Benchmark for vulcanite (CuTe)

Formation energy: calculated: vdW-DF-cx -0.04 eV/atom; PBE+D3 0.007 eV/atom; LDA -0.036 eV/atom; PBE+D3(BJ) -0.018 eV/atom; PBEsol -0.049 eV/atom | expt.: -23.6 kJ/mol, or -0.1223 eV/atom (formation enthalpy, powder, 298 K, emf); -23.5 kJ/mol, or -0.122 eV per atom (formation enthalpy, give or take 0.016, at 298 K, from the electromotive force of cells); -6 kcal/mol, or -0.13 eV/atom (formation enthalpy, 298 K); -23.19 kJ/mol, or -0.1202 eV/atom (formation enthalpy, powder, 298 K, high-speed emf)
Volume: calculated: PBE+D3(BJ) 21.23 Å³/atom; LDA 21.17 Å³/atom; PBE+D3 22.78 Å³/atom; PBEsol 22.02 Å³/atom; vdW-DF-cx 21.93 Å³/atom | expt.: 21.37 Å³/atom (diffraction); 22.45 Å³/atom (diffraction)
Density: calculated: PBE+D3(BJ) 7.453 g/cm³; LDA 7.5 g/cm³; vdW-DF-cx 7.24 g/cm³; PBEsol 7.21 g/cm³ | expt.: 7.09 g/cm³ (orthorhombic, 298 K); 7.1 g/cm³ (vulcanite, calculated from X-ray cell)